## Ni2GeSi (Pmm2)
PBE results
volume: 12.6 Å3/atom

## AlGa(10-10) surface (R-3m), 6.7 Å thick film
PBE results
remark: doubtful
DOS near E_F (about ±0.2 eV): 0.394 states/eV per atom

## Mo2WVSi8 (I-4m2), neutral vacant silicon site (Va_Si) (next to 2 Mo, 5 Si, 2 V and 1 W), vs. pure elements, 24 atoms/cell
r2SCAN results
remark: doubtful: it includes the strain energy of another functional's geometry
formation energy: 3.05 eV

## Mn2SbBi (P-6m2)
SevenNet-0 (machine-learned potential) results
G_Hill: 26.13 GPa
Hill-averaged Young's modulus: 66.71 GPa
elastic tensor component C11: 76.23 GPa
elastic tensor component C12: 40.55 GPa
elastic tensor component C13: 30.00 GPa
elastic tensor component C33: 94.87 GPa

## TiO2(001) surface (Pnma), 9.0 Å thick film
PBEsol results
EA: 4.03 eV
measured: TiO2 (phase not stated): electron affinity 4.1 eV (from conduction band minimum versus vacuum)

## ZnSiCl6, two-dimensional (2D) nanosheet
PBE results
ionization potential: 7.59 eV

## diamond cubic Si(110) surface (Fd-3m), 7.7-Å-thick slab passivated with hydrogen
HSE06@PBE results
EA: 3.26 eV

## TiNiGeV (Pmn21)
PET-OMat-S (machine-learned potential) results
heat of formation: -0.32 eV per atom

## orthorhombic Ca2Ge(010) surface, 7.2 Å thick film
PET-OMat-S (machine-learned potential) results
surface energy per unit area: 0.71 J m-2

## rock-salt TiC (Fm-3m), Hf substituting for Ti, 1 in 16
r2SCAN results
unit-cell parameter a: 4.355 Å
mean dopant–neighbour distance over the 6 closest atoms: 2.223 Å
ΔV_atom/V_atom: 1.540 %

## Al2Sc2YN5 (C2/m)
revTPSS results
remark: doubtful: it includes the strain energy of another functional's geometry
heat of formation: -1.49 eV per atom

## LiNa3C4 (Pmm2)
PBE results
mean electronic dielectric constant ε_∞: 2.716

## thenardite-type Ag2SO4(010) surface, 14.2 Å thick film
PBEsol results
computed E_gap: 1.18 eV
measured: Ag2SO4 (Fddd): optical gap 3.86 eV (at room temperature, by diffuse reflectance, on a polycrystalline sample)

## BiInTe3 (C2/m)
PBE+D3(BJ) results
mean interlayer spacing ⟨d⟩: 9.889 Å

## hcp Zn, substitutional nickel (Ni_Zn), 1 out of 36
r2SCAN results
DOS near E_F (about ±0.4 eV): 0.192 states/eV per atom

## MoWSi4(110) surface (Imma), 3.9 Å thick film
r2SCAN+SOC results
remark: doubtful: it includes the strain energy of another functional's geometry
surface energy per unit area: 2.51 J m-2